DFT results

Calculations on NbSiC₂ (P6₃mc) with PBE yield a ΔHf of 0.09 eV atom⁻¹. Experimentally, InP (P63mc) has a band gap of 1.42 eV (nanostructure, 300 K, photoluminescence). With PBE, we obtain for wurtzite InP (P63mc) a calculated minimum direct band gap of 0.501 eV.